Simulation summary

C4H4BI3N2 (P-1, No. 2) by r²SCAN+rVV10 → volume 16.9 Å³/atom
Cu-Sn compound Cu3Sn (P6_3/mmc, No. 194), +1.2% (11-20) biaxial strain by PET-MAD-S 1.6 (machine-learned potential) → volume 14.2 Å³/atom; vs experiment: unstrained Cu3Sn (Cmcm): volume 14.28 Å³/atom (293 K, diffraction)
MgPb2ZnTe4 (magnesium lead zinc telluride) (I-4, No. 82) by GGA-PBEsol → volume 37.7 Å³/atom
HfAuZn4 (P6/mmm), -2.4% uniaxial strain along [0001] by MACE-MPA-0 (machine-learned potential) → volume 16.0 Å³/atom
orthorhombic potassium cyanide (Pmmn, No. 59) by GGA-PBEsol → volume 22.2 Å³/atom
Nb2Se3 (P21/m) by HISS → volume 20.1 Å³/atom; vs experiment: volume 20.02 Å³/atom (diffraction)
Cs4Ag2AsBi (Amm2, No. 38) by GGA-PBEsol → volume 38.8 Å³/atom
Co-Pt compound CoPt7 (I4/mmm, No. 139), +1.6% (001) biaxial strain by SevenNet-0 (machine-learned potential) → volume 15.3 Å³/atom
NaDyO2 (sodium dysprosium oxide) (R-3m, No. 166) by SevenNet-0 (machine-learned potential) → volume 14.2 Å³/atom
TiSn3O8 (titanium tin oxide) (Immm, No. 71), -1% (001) biaxial strain by rigid-ion Morse (force field) → volume 11.4 Å³/atom
silicon disulfide (P6_322, No. 182) by MACE-MPA-0 (machine-learned potential) → volume 29.4 Å³/atom; vs experiment: SiS2 (I-42d): volume 21.34 Å³/atom (diffraction)
La4CuO7 (lanthanum copper oxide) (C2/m, No. 12), at a pressure of 5 GPa by r²SCAN → volume 14.6 Å³/atom
HfTiSSe2Te (Pm) by r²SCAN+D3(BJ) → volume 24.6 Å³/atom
Nb2MoWPt2Al10 (Fmm2, No. 42), at a pressure of 2.5 GPa by GGA-PBEsol → volume 14.9 Å³/atom
YSiGe (P6_3/mmc, No. 194) by HSE → volume 20.4 Å³/atom
MgAg2GeTe4 (P1, No. 1) by GGA-PBEsol → volume 31.1 Å³/atom